Computed values

Compound	Space group	Case	expt.	Functional	Remark	Result
rhombohedral AuBa2Cu	R3m	-2.4% strain applied along the [1-100] axis	-	r²SCAN	-	volume 38.0 Å³/atom
ZrSeH2	R3m	on the lattice of ZrSH2	-	AM05	doubtful: the gap is so narrow that the bands may be crossed or inverted	calculated direct gap Eg,dir 0.171 eV
NbWMoSi6	Fmm2	-	-	vdW-DF-cx	-	DOS near EF (about ±0.2 eV) 0.286 states/eV per atom
orthorhombic ordered In0.8Ga0.2P0.8As0.2	Imm2	-	-	r2SCAN+SOC	-	calculated bandgap energy 0.84 eV
cubic CdNiPbPt	F-43m	-	-	PBEsol	-	lowest zone-centre optic mode frequency (negative when imaginary) 71.78 cm⁻¹
cubic NTi	Pm-3m	-	NTi (Fm-3m): volume 9.49 Å³/atom (diffraction)	MACE-MPA-0 (machine-learned potential)	-	volume 11.7 Å³/atom
FePd2Cu	P4/mmm	-1.5% uniaxial strain along [001]	-	r2SCAN+rVV10	-	net spin moment 0.94 μB/atom
LaCaNiCu	Amm2	-	-	LDA	-	DOS near EF (about ±0.2 eV) 0.720 states/eV per atom